Ge$_2$HfN$_8$Si$_3$ (#6) was studied in DFT-PBEsol, where its average distance between Ge and its 4 nearest neighbours equals 1.843 angstrom and its average distance between Hf and its 4 nearest neighbours equals 1.976 angstrom.
Within SevenNet-l3i5 (machine-learned potential), the (11$\bar{2}$0) CHfNZr surface (#160) (9.8-Å-thick slab) is found to have a surface formation energy of 2.64 J/m2.
Substitutional antimony on the germanium site (next to 4 Ge) in Ge$_4$Si$_5$Sn (#44) (site fraction 1/20) was studied in DFT-r2SCAN (remark: doubtful), where its substitution energy equals 0.96 eV.
the (001) zirconium titanate surface (#13) (10.2-Å-thick slab) was studied in DFT-HSE06, where its IP equals 7.10 eV.
Within DFT-PBEsol, a neutral interstitial hydrogen atom in Ruddlesden–Popper Ba$_3$O$_7$Zr$_2$ (24-atom supercell, elemental reference states) is found to have an E$_{form}$ of 1.64 eV.
Within DFT-PBEsol, Al$_4$GaIn$_2$O$_{12}$Sc (#1) is found to have an enthalpy of mixing ΔH$_{mix}$ from the Cm end members InGaAl$_2$O$_6$ and InScAl$_2$O$_6$ of 4.413 meV per atom.
A neutral native indium interstitial in BaIn$_4$ (#139) (25-atom simulation cell, Ba-rich chemical potentials) was studied in DFT-r2SCAN (remark: doubtful: it includes the strain energy of another functional's geometry), where its E$_{form}$ equals 3.65 eV.
A sheet of WMoTe4 (Pmma) (1 layer) was studied in vdW-DF2, where its ΔH$_f$ equals 0.11 eV/atom.
Experiment gives GaN (P63mc) an ionisation energy of 7.5 eV (p-type; sum of electron affinity and band gap). Within DFT-PBEsol, the (110) surface of zinc-blende GaN (F-43m) (6.4 Å film) is found to have an IP of 5.86 eV.
When the (110) surface of GaAs (F-43m) is measured, the ionisation energy is 5.56 eV ((110) face). Within DFT-PBEsol, the (110) gallium arsenide surface (18.4-Å-thick slab) is found to have an IP of 4.85 eV.
Within DFT-PBE, the (100) hafnium titanate surface (#119) (5.9-Å-thick slab) is found to have an electron affinity (EA) of 4.09 eV.
Within DFT-r2SCAN, α-Zr (P63/mmc) is found to have an electronic DOS in a window of about ±0.4 eV centered on the Fermi energy of 1.041 states/eV per atom.
Ge$_4$Pt (#125) was studied in DFT-PBEsol, where its ΔH$_f$ equals -0.16 eV/atom.
Within DFT-PBEsol, Cs2KRbS6 (Cm) is found to have a static dielectric constant of 7.5.
Aluminum-site germanium (Ge_Al) (next to 6 Al, 2 Cu, 2 Mo and 2 W) in WMoCuAl5 (No. 123) (5% Ge substitution) was studied in DFT-PBEsol, where its lattice parameter a equals 3.759 angstrom, its cell parameter along the c axis equals 8.158 angstrom, its avg. dopant–NN distance (12 neighbors) equals 2.752 angstrom and its relative change in mean atomic volume equals -0.042 %.
C$_5$Nb$_4$P$_3$Ta$_4$ (#8) was studied in DFT-PBE, where its V/N equals 13.4 Å3/atom.
Within optB88-vdW, a (110) slab of Ga$_2$NbSc (t ≈ 8 Å, outermost Nb atoms replaced with Ta) is found to have a work function of 3.97 eV.
Within vdW-DF-cx, the (010) tantalum pentoxide surface (#65) (13.0-Å-thick slab) is found to have a surface formation energy of 0.93 J/m2.
the (001) Cu$_2$MnSn surface (#63) (8.6-Å-thick slab) was studied in DFT-PBEsol, where its calculated E$_g$ equals 0.00 eV.
Within PET-OMat-S+D3(BJ) (machine-learned potential), S$_4$Se$_2$Sn$_3$ (#8) is found to have a V/N of 23.8 Å3/atom.
In the lab, SrF2 (Fm-3m) shows an ionisation energy of 10.96 eV (printed as work function, counted from valence band top). Within r²SCAN+D3(BJ)-ATM, the (311) cubic strontium fluoride surface (10.6-Å-thick slab) is found to have an IP of 7.22 eV.
Within MACE-MPA-0 (machine-learned potential), the (100) As$_2$Ga$_3$N surface (#44) (7.5-Å-thick slab) is found to have a surface formation energy of 0.41 J/m2.
Within DFT-PBEsol, Ge$_2$MoSi$_4$W$_2$ (#5) (remark: doubtful: it includes the strain energy of another functional's geometry) is found to have a ΔH$_f$ of -0.27 eV/atom.
In the lab, undoped LiNbO3 (R3c) shows a band gap of 4.0 eV (approximate value). Within PBE0@PBE, a neutral native oxygen interstitial in ferroelectric lithium niobate (#161) (40 atoms/cell) is found to have a calculated max. energy gap near E$_F$ of 5.598 eV and a calculated ε(lowest unoccupied) − ε(highest occupied) of 5.598 eV.